Formula & Space group & Functional & Result & observed \\
\hline
CuY$_{2}$BaO$_{5}$ & Pnma & DFT-HSE06 & theoretical least direct gap 3.78 eV & - \\
clinopyroxene FeCaSi$_{2}$O$_{6}$ & - & AM05 & theoretical least direct gap 0.32 eV & - \\
WZnO$_{4}$ & P2/c & r2SCAN+D3 & lattice constant a 4.659 Å; lattice constant b 5.701 Å; lattice constant c 4.903 Å; cell angle β 90.48 degrees & a = 4.68, b = 5.712, c = 4.933 Å (wolframite, powder x-ray diffraction, on the paper's own axes) \\
ceria (CeO$_{2}$) & - & BEEF-vdW & energy of formation -3.41 eV per atom & formation enthalpy = -1088.7 kJ/mol (298 K) \\
Fe7C3 & Pnma & BLYP & net moment 1.23 μB per atom & - \\
Mn$_{2}$CaO$_{4}$ marokite & - & B3LYP & volume 11.3 Å³ per atom & volume = 10.89 Å³/atom (293 K, diffraction) \\
Ni4B3 & Pnma & AM05 & lattice constant a 11.795 Å; lattice constant b 2.978 Å; lattice constant c 6.482 Å & a = 11.954, b = 2.982, c = 6.568 Å (diffraction, on the paper's own axes) \\
IrAs3 & Im-3 & MS2 & bulk modulus 147 GPa & bulk modulus = 150 GPa (skutterudite) \\
OsAl2 & I4/mmm & HSEsol & theoretical least direct gap 2.09 eV & - \\
rhombohedral AlPrO$_{3}$ & - & vdW-DF3-opt2 & volume 10.8 Å³ per atom & volume = 10.78 Å³/atom (diffraction) \\
monazite LaPO$_{4}$ & - & PBE+D3 & static permittivity 12.9 & static permittivity = 11.1 (ceramic, microwave frequency) \\
beryl (Al$_{2}$Be$_{3}$Si$_{6}$O$_{18}$) & - & BEEF-vdW & energy of formation -2.83 eV per atom & formation enthalpy = -9007 kJ/mol (beryl, 298 K) \\
rock-salt NaF & Fm-3m & r2SCAN+D4 & energy of formation -2.97 eV per atom & formation enthalpy = -136 kcal/mol, or -2.949 eV/atom (rock-salt) \\
Pd & Fm-3m & vdW-DF3-opt2 & net moment 0.13 μB per atom & - \\
GaZrPd$_{2}$ & Fm$\bar{3}$m & DFT-r2SCAN & volume 16.5 Å³ per atom & - \\
SnHf$_{2}$C MAX phase & P6$_{3}$/mmc & rVV10 & volume 17.8 Å³ per atom & - \\